Formula; Symmetry; System; Functional; Volume [Å³ per atom]; experiment
triclinic Au(SeO3)Cl; P-1; -; r²SCAN+rVV10; 17.5; volume 17.79 Å³/atom (diffraction)
YTi0.625Al0.375O3; Pnma; random alloy; r²SCAN+U; 11.1; -
Zr0.5Ta0.5C; Fm-3m; random mixed crystal; r²SCAN; 12.0; -
CdS0.636Se0.364; P63mc; random mixed crystal; r²SCAN+rVV10; 26.2; -
cubic Rh2As; Fm-3m; -; r²SCAN; 15.4; -
Cu2GeTe1.467S1.533; Imm2; random mixed crystal; r²SCAN+rVV10; 21.9; -
Cu2HgSnTe2S2; I-42m; random alloy; r²SCAN+rVV10; 25.1; -
CaNi0.75Fe0.25Si2O6; C2/c; random alloy; r²SCAN+U; 11.0; -
Cd0.9Zn0.1SnAs2; I-42d; random mixed crystal; r²SCAN+rVV10; 27.7; -
orthorhombic AgAsS; Pnma; -; r²SCAN; 23.4; -
triclinic BaSb2F12; P-1; -; r²SCAN+rVV10; 13.9; -
RaCl4; C2/m; -; r²SCAN+rVV10; 27.7; -
monoclinic Ba5BiPo4O15; C2/m; -; r²SCAN; 17.0; -
Pb0.873Sn0.127S; Fm-3m; random alloy; r²SCAN+rVV10; 26.0; -
La1.5Lu0.5O3; Ia-3; random mixed crystal; r²SCAN; 17.2; -
Pb0.756Sr0.244Se; Fm-3m; random mixed crystal; r²SCAN+rVV10; 29.4; -